First-principles data

Ni-Cu compound NiCu7 (I4/mmm, no. 139) by MACE-MPA-0 (machine-learned potential) (remark: without LO-TO splitting) => highest phonon wavenumber at q = 0 (without LO–TO splitting) 239 cm⁻¹
Hf-Ag-Zn compound HfAgZn6 (P4/mmm, no. 123) by PET-MAD-S 1.6 (machine-learned potential) (remark: without LO-TO splitting) => highest phonon wavenumber at q = 0 (without LO–TO splitting) 192 cm⁻¹
YRh2B2C (I4/mmm), at 5 GPa by PET-OMat-S (machine-learned potential) (remark: without LO-TO splitting) => highest phonon wavenumber at q = 0 (without LO–TO splitting) 1289 cm⁻¹
Cd3SnHgSe5 (R3m) by PET-OMat-S (machine-learned potential) (remark: without LO-TO splitting) => highest phonon wavenumber at q = 0 (without LO–TO splitting) 157 cm⁻¹
C20F18N4 (P-1, no. 2) by rVV10 (remark: without LO-TO splitting) => highest phonon wavenumber at q = 0 (without LO–TO splitting) 1638 cm⁻¹
aluminum tin oxide AlSnO3 (P-31m, no. 162) by GGA-PBEsol (remark: without LO-TO splitting) => highest phonon wavenumber at q = 0 (without LO–TO splitting) 737 cm⁻¹
CBrN (I4mm, no. 107) by DFT-LDA (remark: without LO-TO splitting) => highest phonon wavenumber at q = 0 (without LO–TO splitting) 2206 cm⁻¹ [measured: CBrN (Pmmn): highest zone-centre phonon = 2190 cm⁻¹ (polycrystal, 78 K, Raman)]
Cr4V2C3N3 (P3m1, no. 156) by GGA-PBEsol (remark: without LO-TO splitting) => highest phonon wavenumber at q = 0 (without LO–TO splitting) 779 cm⁻¹
lithium palladium bromide Li2PdBr6 (R-3, no. 148) by r²SCAN+D3(BJ) (remark: without LO-TO splitting) => highest phonon wavenumber at q = 0 (without LO–TO splitting) 285 cm⁻¹
C12H6Se6 (C2/c, no. 15), P = 2 GPa by PET-OMat-S+D3(BJ) (machine-learned potential) (remark: without LO-TO splitting) => highest phonon wavenumber at q = 0 (without LO–TO splitting) 3167 cm⁻¹
Sc2BeSiN4 (I-42m, no. 121) by PET-OMat-S (machine-learned potential) (remark: without LO-TO splitting) => highest phonon wavenumber at q = 0 (without LO–TO splitting) 718 cm⁻¹
Mg-Ta-Ir compound MgTaIr2 (P4/mmm, no. 123) by HSE (remark: without LO-TO splitting) => highest phonon wavenumber at q = 0 (without LO–TO splitting) 351 cm⁻¹
SnGe2SiTe8 (P-4, no. 81) by MACE-MPA-0 (machine-learned potential) (remark: without LO-TO splitting) => highest phonon wavenumber at q = 0 (without LO–TO splitting) 322 cm⁻¹
potassium titanium nitride K2TiN2 (P-3m1, no. 164) by HISS (remark: without LO-TO splitting) => highest phonon wavenumber at q = 0 (without LO–TO splitting) 601 cm⁻¹
Fe-Co-Ni compound FeCo10Ni (Pmm2, no. 25) by EAM (force field) (remark: without LO-TO splitting) => highest phonon wavenumber at q = 0 (without LO–TO splitting) 317 cm⁻¹
Pt-Co-Al compound Pt3Co3Al2 (Pmmm, no. 47) by EAM (force field) (remark: doubtful: it relaxed to a cell whose proportions differ from the given one's by over 8%; without LO-TO splitting) => highest phonon wavenumber at q = 0 (without LO–TO splitting) 311 cm⁻¹
Co-Ni-Cu compound CoNi3Cu4 (P4mm, no. 99) by EAM (force field) (remark: without LO-TO splitting) => highest phonon wavenumber at q = 0 (without LO–TO splitting) 301 cm⁻¹
magnesium mercury sulfide MgHgS2 (Pmc2_1, no. 26) by GGA-PBEsol (remark: without LO-TO splitting) => highest phonon wavenumber at q = 0 (without LO–TO splitting) 348 cm⁻¹
Ag-Cu compound Ag5Cu3 (I4mm, no. 107) by PET-OMAD-S (machine-learned potential) (remark: without LO-TO splitting) => highest phonon wavenumber at q = 0 (without LO–TO splitting) 215 cm⁻¹
AuEuTeF (P4/nmm, no. 129) by r²SCAN (remark: without LO-TO splitting) => highest phonon wavenumber at q = 0 (without LO–TO splitting) 249 cm⁻¹
C2H7N3O2 (P-1, no. 2) by rVV10 (remark: without LO-TO splitting) => highest phonon wavenumber at q = 0 (without LO–TO splitting) 3166 cm⁻¹
Ti-Mn-Co-Ga compound TiMnCoGa (F-43m, no. 216) by MACE-MPA-0 (machine-learned potential) (remark: without LO-TO splitting) => highest phonon wavenumber at q = 0 (without LO–TO splitting) 248 cm⁻¹
tin arsenide Sn3As4 (P-43m, no. 215) by r²SCAN (remark: without LO-TO splitting) => highest phonon wavenumber at q = 0 (without LO–TO splitting) 224 cm⁻¹
BiMgSeS (R3m, no. 160) by PET-OMat-S (machine-learned potential) (remark: without LO-TO splitting) => highest phonon wavenumber at q = 0 (without LO–TO splitting) 244 cm⁻¹